DFT results

1. CrSiTe3 [R-3]: LDA largest spin moment on one atom 3.494 μB [experiment: ordered moment 2.8 μB (rhombohedral van der Waals layered, single crystal, for Cr, 2 K, isothermal magnetization)]